Calculated properties

* Bi$_{4}$S$_{3}$Te$_{3}$ (C2/m), sheet, 2 layers: LDA ionization potential 5.64 eV
* trigonal K$_{2}$GeF$_{6}$: PET-MAD-S 1.6+D3(BJ) (machine-learned potential) volume 13.6 Å³ per atom [measured: volume 14.13 Å³/atom (diffraction)]